Computed values

1. ordered HfVSi$_{1.5}$Ge$_{0.5}$ (Pm, #6), +2.4% biaxial strain parallel to (001): GGA-PBE theoretical energy band gap 0.00 eV
2. ReW (Cmmm, #65), +1% biaxial strain parallel to (100): r²SCAN lowest zone-centre optic mode frequency (negative when imaginary) 96.81 1/cm
3. distrontium cuprate (Immm, #71), +1% biaxial strain parallel to (001): GGA-PBEsol a-axis lattice constant 3.530 Å, b lattice parameter 3.955 Å, lattice constant c 12.44 Å, mass density 5.484 g/cm³, mean nearest-neighbour distance 2.115 Å, shortest Sr nearest-neighbour distance 2.472 Å; vs experimental value: Sr2CuO3 (orthorhombic chain cuprate, Immm): a = 12.72, b = 3.904, c = 3.496 Å (powder X-ray diffraction, on the paper's own axes)
4. W2TiVO8 (Pmmm), +3.6% shear strain between [010] and [001]: GGA-PBE mean nearest-neighbour distance 1.981 Å, shortest V nearest-neighbour distance 1.987 Å, distance from vanadium to the furthest atom in its first coordination sphere 1.995 Å